Simulation summary

Task: estimate the PET-MAD-S 1.6+D3(BJ) (machine-learned potential) result for Ga<sub>4</sub>SSe<sub>2</sub>Te in P3m1, trigonal ((0001) biaxial strain, ε = -3.6%).
Answer: atomic volume 24 Å³/atom

Task: estimate the PET-MAD-S 1.6 (machine-learned potential) result for Cs2Pb2Cl3Br3 in P-4m2 (-1% biaxial strain in the (001) plane).
Answer: atomic volume 39 Å³/atom

Task: estimate the RPBE result for Cd3Mn2Te5 in R-3m (no spin).
Answer: atomic volume 25 Å³/atom

Task: estimate the DFT (PBE) result for Ga<sub>3</sub>Lu in Pm-3m, cubic (uniaxial strain ε = +4.5% along [111]).
Answer: atomic volume 19 Å³/atom
Measurements on unstrained Ga3Lu (Pm-3m) find a volume of 18.11 Å³/atom (diffraction).